First-principles data

DFT (PBEsol) gives Na2PtS2 (space group Immm) (+1.6% [010] uniaxial strain) a calculated bandgap energy of 0.61 eV.
SCAN+rVV10 gives Pb2GeSiP4 (space group I-4) a formation energy per atom of 0.05 eV/atom.
DFT (r2SCAN) gives WMoIr2Ni4 (space group Amm2) (remark: without LO-TO splitting) a highest optical phonon frequency at Γ of 253 cm^-1.
DFT (r2SCAN) predicts that U3Si2C2 (space group I4/mmm) has a mean density of states in a window of roughly ±0.2 eV centred on EF of 1.294 states/eV per atom, a spin polarization near the Fermi level of 65.09 % and a highest spin moment of any atom of 1.878 Bohr magnetons.
DFT (PBEsol) predicts that CdHg2Zn2Se5 (space group R3m) (R3m order with 12% unlike pairs) has a formation energy per atom of -0.42 eV/atom.
hybrid DFT (HSE06) predicts that HfNiGa2 (space group Cmcm) has a volume per atom of 15.1 Å^3/atom. In the lab, HfNiGa2 (I4mm) shows a volume of 15.16 Å³/atom (diffraction).
DFT (PBEsol) gives AlAu7 (space group P2/m) a volume per atom of 16.7 Å^3/atom.
DFT (PBEsol) gives rubidium calcium hydride (space group Pm-3m) ((001) plane strained biaxially by +1.6%) (remark: doubtful) a CBM effective mass of 0.49 mₑ.
hybrid DFT (HSE06) gives Ni5Co2Pt4 (space group Cm) (fixed Ni5Co2Cu4 cell) a mean density of states in a window of roughly ±0.4 eV centred on EF of 0.360 states/eV per atom, a spin polarization near the Fermi level of -43.61 % and a highest spin moment of any atom of 2.176 Bohr magnetons.
DFT (r2SCAN) predicts that Mg2Zn2S3Te (space group R3m) has a calculated minimum vertical band gap of 0.795 eV.
rev-vdW-DF2 predicts that Mo3S2Se4 (space group Cm) has a calculated bandgap energy of 0.79 eV.
SG4 gives MoHf2Se3Te3 (space group P3m1) (fixed MoW2Se3Te3 cell) a mean density of states in a window of roughly ±0.2 eV centred on EF of 0.352 states/eV per atom.
MACE-MPA-0 (machine-learned potential) gives Mg2Al2MnS6 (space group C2/m) a formation energy per atom of -1.08 eV/atom.
MS0 gives BaSP2O8 (space group C2/m) a formation energy per atom of -2.00 eV/atom.
DFT (LDA) gives BaNiSe2O8 (space group R-3) a volume per atom of 12.7 Å^3/atom.
v2-sregTM gives Pt3Al (space group Pm-3m) a mean density of states in a window of roughly ±0.2 eV centred on EF of 0.677 states/eV per atom and an average band velocity magnitude at EF of 3.822 10⁵ m/s.